DFT results

Fe2Ir3PdNi2 in Pmm2 by DFT-PBE (remark: not the ground state) → computed band gap 0.00 eV
MgZnO2 in R-3m, -4.5% biaxial strain in the (0001) plane, other dimensions held by rev-vdW-DF2 → computed band gap 2.85 eV; vs measured: MgZnO2 (alloy, P63mc): band gap 4.5 eV (film)
In6P3As2Sb in P3m1, biaxially strained by -0.5% in the (0001) plane by PBE0 → computed band gap 0.42 eV
SnZrSSe3 in P3m1, biaxially strained by +2.4% in the (0001) plane by DFT (LDA) → computed band gap 0.20 eV
intermetallic RuCuNi in P3m1 by DFT-r2SCAN → computed band gap 0.00 eV
lanthanum indium scandium oxide (LaInSc2O6) in R3 by PW91 → computed band gap 3.26 eV
Janus SnSSe, biaxially strained by +1% in the (0001) plane by GW (G₀W₀@PBE) → computed band gap 1.17 eV; vs measured: SnSSe (alloy, P-3m1): band gap 1.59 eV (nanostructure, diffuse reflectance)
Ge4NF4Cl in Cm by DFT (LDA) (remark: doubtful: it relaxed to a cell whose proportions differ from the given one's by over 8%) → computed band gap 1.93 eV
intermetallic CoCuAl2 in P4/mmm, pressure: 8 GPa by DFT-r2SCAN → computed band gap 0.00 eV
strontium calcium titanium oxide (SrCaTi2O6) in P4/mmm, pressure: 5 GPa by DFT-r2SCAN → computed band gap 2.31 eV
MoWSi2C4 in P3m1, biaxially strained by -1% in the (0001) plane by DFT (LDA) → computed band gap 0.00 eV
intermetallic LaGaPb in P6_3/mmc by DFT-PBEsol → computed band gap 0.00 eV
tungsten disulphide in P6_3/mmc, biaxially strained by -1.2% in the (0001) plane by DFT-HSE06 → computed band gap 1.39 eV; vs measured: unstrained WS2 (P63/mmc): band gap 1.35 eV (indirect)
ordered Ga0.5Al0.5N in P3m1, biaxially strained by +1% in the (0001) plane by HSE06@PBE → computed band gap 4.03 eV
KCd4P3 in R-3m, +3% biaxial strain in the (0001) plane by HSEsol → computed band gap 0.19 eV
LiBiSn2O6 in R3 by HSE06@PBE → computed band gap 3.01 eV